First-principles data

CaMnF6 (space group R-3, rhombohedral), calcium-site tin, 1 in 4; LDA (remark: doubtful: it includes the strain energy of another functional's geometry); energy of substitution 5.81 eV
(110)-oriented Sc2HfIn surface (space group P4/mmm, tetragonal), 4.6 Å film; HSE06 (remark: doubtful: it includes the strain energy of another functional's geometry); surface energy γ 1.20 J/m²
NbVC (space group C2/m, monoclinic), neutral niobium-on-vanadium antisite defect, 36-atom cell, from the pure elements; r2SCAN+SOC (remark: doubtful: it includes the strain energy of another functional's geometry); energy of formation -0.18 eV
ordered CsBr0.6I0.4 (space group C2/m, monoclinic), neutral native iodine interstitial, 30-atom cell; r2SCAN; total magnetic moment per cell 1 μ_B; highest spin moment of any atom 0.443 μ_B
nickel orthovanadate (Ni3V2O8) (space group Cmce, orthorhombic), vanadium-site gallium, 1 in 4; HSEsol; calculated widest band gap in the vicinity of the Fermi level 0.829 eV; calculated gap between the highest occupied and lowest unoccupied levels 0.649 eV; total magnetic moment per cell 10 μ_B; highest spin moment of any atom 1.701 μ_B; vs experiment: undoped Ni3V2O8 (Kagome staircase, commensurate antiferromagnetic state, Cmce): band gap = 2.35 eV (single crystal, 1.6 K, optical absorption)
Ti2Pd2Sn (space group R-3m), (0001) surface, 14.2 Å film; PBEsol; surface energy γ 1.77 J/m²
TiNb (space group P4/nmm, tetragonal); PET-OMAD-S (machine-learned potential); heat of formation 0.05 eV/atom
(11-20)-oriented TiSiC2 surface (space group R3m, rhombohedral), 4.8 Å film; HSE06; VBM depth below vacuum 4.47 eV
potassium hexafluoroiridate(V) (KIrF6) (space group R-3m, rhombohedral); HSE06; atomic volume 16.1 Å^3/atom
La2Cu3Pd3Ni4 (space group Cmmm, orthorhombic); PBEsol; atomic volume 15.4 Å^3/atom
Ba2Mg6Ge3 (space group P31m, trigonal); HSE06; density of states N(E) averaged over approximately EF ± 0.4 eV 0.318 states/eV per atom
LaHg2Tl (space group Fm-3m), neutral Tl vacancy, 32-atom cell, from the pure elements; PBEsol; energy of formation 0.96 eV
(10-10)-oriented Sr2PtIn6 surface (space group P-3m1, trigonal), 11.4 Å film; PBEsol; work function 3.18 eV
(010)-oriented InGa4P4As surface (space group Cm, monoclinic), 7.9 Å film; PBEsol; VBM depth below vacuum 5.27 eV
RuIr2Co2, (0001) thin film, about 10 Å thick (on the ordered crystal's own axes); PBEsol+SOC; calculated electronic band gap 0.00 eV
Ta3WO6 (space group R3, rhombohedral), tantalum-site niobium (site 3 of 3), 1 in 12; r2SCAN (remark: doubtful: the cells may differ in a second way, such as a distortion that only some of them made, so their differences needn't come from the stated change); density of states N(E) averaged over approximately EF ± 0.4 eV 0.276 states/eV per atom
ScInGaN3 (space group P3m1, trigonal), scandium-site yttrium (site 2 of 2), 1 in 6; r2SCAN; energy of substitution 0.75 eV
Ag3Te (space group Pm-3m, cubic); r2SCAN; lattice constant a 4.317 angstrom; calculated density 9.311 g/cc; avg. NN distance rNN 3.053 angstrom; minimum interatomic distance 3.053 angstrom
Ru2GeSi (space group P21), (001) surface, 9.5 Å film; r2SCAN; work function 4.61 eV
Ti3InN2 (space group P63/mmc), neutral Ti vacancy (6-fold site), 48-atom cell; OFR2; density of states N(E) averaged over approximately EF ± 0.4 eV 0.511 states/eV per atom
Y2Sc6O (space group Fm-3m, cubic), oxygen-site nitrogen, 1 in 4; PBEsol; energy of substitution 2.34 eV
K2Zn3O4 (space group C2/c), neutral Zn vacancy (site 1 of 2), 36-atom cell; EV93 (remark: doubtful: the moment doesn't fit the electron count, so bands are partly filled on this k-mesh); total magnetic moment per cell 1.875 μ_B; highest spin moment of any atom 0.159 μ_B
Mo7Cr (space group R-3m), Cu substituting for Cr, 1 in 4; HSE03; density of states N(E) averaged over approximately EF ± 0.4 eV 0.514 states/eV per atom
(001)-oriented SrMgAu surface (space group Pnma, orthorhombic), 4.5 Å film; LDA (remark: doubtful: it includes the strain energy of another functional's geometry); surface energy γ 0.92 J/m²
Ba4Ru3O10 (space group Cmce, orthorhombic); HSE06 (remark: doubtful: it includes the strain energy of another functional's geometry); heat of formation -1.99 eV/atom
K2MgSnTe4 (space group I-42m, tetragonal); PBEsol; bulk modulus B0 19 GPa
(100)-oriented ZrRh2 surface (space group Pnma, orthorhombic), 11.1 Å film; HSEsol; work function 3.86 eV
PdAg5 (space group Cmmm, orthorhombic), palladium-site gold, 1 in 6; r2SCAN (remark: doubtful); density of states N(E) averaged over approximately EF ± 0.4 eV 0.265 states/eV per atom
stannite-type copper cadmium tin sulfide, tin-site cobalt, 1 in 4; r2SCAN; energy of substitution 0.74 eV
(010)-oriented NbPd2 surface (space group Immm, orthorhombic), 5.9 Å film; PET-OMAD-S (machine-learned potential); surface energy γ 2.45 J/m²
(110)-oriented Au3Sn2Sb2 surface (space group C2/m, monoclinic), 8.1 Å film; vdW-DF3-opt1; density of states N(E) averaged over approximately EF ± 0.2 eV 0.445 states/eV per atom
MgZr3Ti2 (space group P4/mmm, tetragonal), neutral missing magnesium atom, 24-atom cell; r2SCAN; average outward movement of the atoms coordinating the defect site 0.004 angstrom; maximum host-atom displacement 0.049 angstrom